intermetallic CaSc4Rh5 (P4/mmm, #123) was studied in r²SCAN, from the Fermi surface, where its mean plasma frequency equals 4.47 eV.
Within DFT (r2SCAN), Y27ZnB53 (yttrium zinc boride) (P-6m2, #187) is found to have a density of 5.07 g/cm³, an energy above competing phases of 21 meV/atom, a cohesive energy of 6.05 eV/atom and a states at Fermi level of 0.31 per eV per atom.
SrBe3O4 (strontium beryllium oxide) (P-62c, #190) was studied in r²SCAN+rVV10, where its volume equals 10.1 Å³ per atom. As measured, SrBe3O4 (P-62c) has a volume of 10.21 Å³/atom (diffraction).
Fe6GeSi (P4/mmm, #123) was studied in DFT (r2SCAN), where its volume equals 11.7 Å³ per atom.
CaMo2O4 (I-4m2) was studied in hybrid DFT (HSE06), where its computed least direct gap equals 2.27 eV, its density equals 5.83 g/cm³ and its energy above competing phases equals 131 meV/atom.
Within DFT (r2SCAN), Ta2Nb3C4 (tantalum niobium carbide) (C2/m, #12) is found to have a shear modulus of 169 GPa and a Young's modulus of 418 GPa.
Cs2Te (Pnma) was studied in evGW0, where its computed band gap equals 3.66 eV. In the lab, it shows a band gap of 3.2 eV (p-type).
ZrTe3 (zirconium telluride) (P21/m, #11) (scheme: MBD-FI, parts: layers) was studied in HSE06 without dispersion (on r²SCAN+D4's structures), where its exfoliation energy in HSE06 without a dispersion term equals 2.9 meV/Å².
Within DFT (r2SCAN), Nd2RhGe3 (Pmm2) is found to have a density of 7.68 g/cm³, an energy above competing phases of 59 meV/atom and a states at Fermi level of 0.41 per eV per atom.
Within r²SCAN, against HSE06's band edges, Zr_Ca in Ca6HfO8 (calcium hafnium oxide) (Fm-3m, #225) is found to have a defect's donor level, below the conduction-band bottom of 0.84 eV, a defect's acceptor level, above the valence-band top of 5.36 eV and a defect's deepest level, from the nearer band edge of 1.33 eV.
Within DFT (r2SCAN), In6IrO12 (indium iridium oxide) (R-3, #148) is found to have a computed band gap of 0.85 eV.
KLa2NbO6 (potassium lanthanum niobium oxide) (C2/m, #12) was studied in DFT (r2SCAN), where its energy of the cheapest swap of two unlike atoms equals 2.14 eV.
O vacancy in MgAl2O4 spinel (Fd-3m) was studied in r²SCAN, against HSE06's band edges, where its defect's donor level, below the conduction-band bottom equals 3.00 eV and its defect's deepest level, from the nearer band edge equals 3.41 eV.
Within DFT (r2SCAN), the (111) face of Fe6CoSi (iron cobalt silicide) (P4/mmm, #123) is found to have a work function of 4.17 eV.
Na2UO2(BO3) (Cmcm) was studied in hybrid DFT (HSE06), where its computed least direct gap equals 3.57 eV, its computed band gap with spin-orbit coupling equals 3.35 eV, its density equals 5.37 g/cm³ and its energy above competing phases equals -14 meV/atom.
Mo7ReS16 (molybdenum rhenium sulfide) (Amm2, #38) was studied in r²SCAN+rVV10, where its bulk modulus equals 55 GPa.
Within derived from a search for surface states (r²SCAN), InOF (Fddd, #70) (remark: may differ on a face or cut of like energy) is found to have a share of the crystal's semilocal gap that the face keeps of 95 %.
Within r²SCAN+rVV10, In2Ta3Se6 (indium tantalum selenide) (P-6m2, #187) is found to have a volume of 22.5 Å³ per atom.
H_i in PbGe3Se4 (Pm, #6) was studied in the study of a defect in DD-RSH-CAM (with r²SCAN+rVV10's lattice and size correction), where its defect's acceptor level by DD-RSH-CAM, above the valence-band top equals 0.97 eV, its defect's deepest level by DD-RSH-CAM, from the nearer band edge equals 0.14 eV, its interstitial hydrogen's donor level below the conduction-band bottom, by DD-RSH-CAM equals 0.14 eV and its formation energy of interstitial H⁺ at the valence-band top, from H2 gas, by DD-RSH-CAM equals 0.35 eV.
Within DFT (r2SCAN), ZrB (Pnma) (rich: B) is found to have a surface energy of the lowest termination of the easiest face at the B-rich limit of 1.67 J/m² and a work function of the lowest termination of the easiest face at the B-rich limit of 3.63 eV.
AgSbSe3 (Pnma, #62) was studied in r²SCAN+rVV10, where its formation energy equals -0.12 eV per atom.
NbS2 (niobium sulfide) (P63/mmc, #194) was studied in r²SCAN+rVV10, where its volume equals 19.4 Å³ per atom.
Within r²SCAN+U, Ba3Cr4Sb(PO4)8 (P1, #1) is found to have a bulk modulus of 66 GPa.
Within r²SCAN+U, spinel ZnCr2O4 is found to have a net magnetic moment of 0.00 μB per atom.